crystal  symmetry  case  theory  result  experiment
dipotassium tetrafluorozincate  Fd-3m  -  r²SCAN  formation energy from the elements -2.76 eV per atom  -
hexagonal lanthanum tribromide  -  non-spin-polarized  r²SCAN  cell volume per atom 31.8 Å³/atom  LaBr3 (P63/m): volume = 30.98 Å³/atom (diffraction)
zinc-doped GaSb with a dopant concentration of 10^20.25 cm⁻³, annealed at 450 °C after growth at 700 °C, an anion share of 0.58 and a hydrogen partial pressure of 10^−1 bar  -  -  Ours   (r²SCAN)  log10 of the hole concentration in cm⁻³ 20.25; solid solubility as log10(atoms/cm³) 20.76; supersaturation of the dopant -0.400 eV  -
PbPdSr  Pnma  -  r²SCAN  density 8.53 g/cm^3; cohesive energy per atom 3.58 eV per atom; D(EF) 0.43 per eV per atom  -
+1.5%-strained surface of NC–Si–O–Si–Cl dimers  -  -  VASP (PBE, half hole)  N 1s core-level shift -1.08 eV; right-atom Si 2p core level shift 1.50 eV  -
O3-NaO2Sc  -  -  HSE06  calculated minimum direct band gap 6.54 eV  -
Sc3AlO6  R-3  -  PBE0  magnetic moment per atom 0.00 μ_B/atom  -
Hf2RePd  Fm-3m  -  r²SCAN+rVV10  formation energy from the elements -0.56 eV per atom  -
spinel CdS4Sc2  -  -  r²SCAN+rVV10  magnetic moment per atom 0.00 μ_B/atom  -
AlBBe  F-43m  -  r²SCAN  density 2.56 g/cm^3; decomposition energy (negative if stable) -31 meV per atom; cohesive energy per atom 4.61 eV per atom; D(EF) 0.01 per eV per atom  -
O6RhSr2Ta  C2/m  -  r²SCAN  calculated energy band gap 1.61 eV  -
BaN2Zr  P4/nmm  (001) face  r²SCAN+rVV10  E_surf 0.75 J m⁻²  -
strontium metasilicate  Pm-3m  -  r²SCAN+rVV10  formation energy from the elements -3.09 eV per atom  SrSiO3 (C2/c): formation enthalpy = -1633.9 kJ/mol (298 K)
As2PPd6  P-62m  -  r²SCAN  density 9.99 g/cm^3; decomposition energy (negative if stable) 33 meV per atom; cohesive energy per atom 4.14 eV per atom; D(EF) 0.48 per eV per atom  -
Na3MoO3N  Pmn21  -  r²SCAN  formation energy from the elements -1.72 eV per atom  -
sodium metathioborate  R-3c  -  r²SCAN (on a learned potential's structures, which DFT didn't relax again where its forces were small, with any size correction from that potential's own relaxations)  migration barrier for vacancy-mediated Na diffusion 0.21 eV  -
zinc in Al24Ga12N36  -  -  HSE06 momentum matrix elements and transition energies  rate coefficient for radiative electron capture 1.89 10⁻¹³ cm³/s  -
Ti5Sn3C3  R3m  (0001) surface  PET-MAD (on structures that it relaxed, not DFT)  MLIP activation barrier Ea for H2 dissociation from the gas phase at MLIP-optimized geometries 1.00 eV; ΔE‡(H2* dissociation, MLIP//MLIP) 1.12 eV  -
barium metatantalate  P-31m  -  r²SCAN  magnetic moment per atom 0.00 μ_B/atom  -
Au2CaO4  I41/a  -  r²SCAN+rVV10  magnetic moment per atom 0.00 μ_B/atom  -
CsRh2P2  I4/mmm  -  r²SCAN+rVV10  density 6.09 g/cm^3; decomposition energy (negative if stable) -110 meV per atom; cohesive energy per atom 4.77 eV per atom; D(EF) 0.26 per eV per atom  -
Ba2H5KPd  I4/mcm  -  r²SCAN  calculated minimum direct band gap 1.50 eV  -
KLaBe3O5  P321  -  r²SCAN+rVV10  density 3.61 g/cm^3; decomposition energy (negative if stable) 205 meV per atom; cohesive energy per atom 5.88 eV per atom  -
Bi2O6Sr  P-31m  neutral oxygen vacancy (V_O)  r²SCAN  change in total supercell magnetisation on introducing a vacancy 0.00 μ_B  -
NaRa3SbO6  C2/c  -  r²SCAN  calculated energy band gap 2.40 eV  -
As2CuMg2  P3m1  (0001) face  r²SCAN  E_surf 0.66 J m⁻²  -
GaAs, doped with 10^17.4 cm⁻³ Be, grown at 600 °C with anion share 0.5  -  -  Ours   (r²SCAN)  log10 of the hole concentration in cm⁻³ 17.36; supersaturation of the dopant -1.07 eV  -
zeolitic SiO2 (framework type ITW, 0 bridging CH2 units)  -  -  Ours   (rVV10)  bulk modulus 14.8 GPa; zero-frequency dielectric constant 3.42; magnitude of the H2O adsorption energy 42.2 kJ/mol  -
layer of Pd3Au on the (111) face of palladium (strain −1%, temperature 50 °C)  -  -  RPBE  d-band centre (εd) -1.75 eV; lowest exchange energy Eex with the second layer 0.34 eV; CO adsorption energy E_ads -1.56 eV  -
AlCuSSe  Pmc21  -  r²SCAN+rVV10  calculated energy band gap 1.83 eV  -
CsS2Tm  P63/mmc  -  r²SCAN+rVV10  density 5.50 g/cm^3; decomposition energy (negative if stable) -97 meV per atom  -
antifluorite dipotassium selenide  Fm-3m  -  r²SCAN+rVV10  magnetic moment per atom 0.00 μ_B/atom  -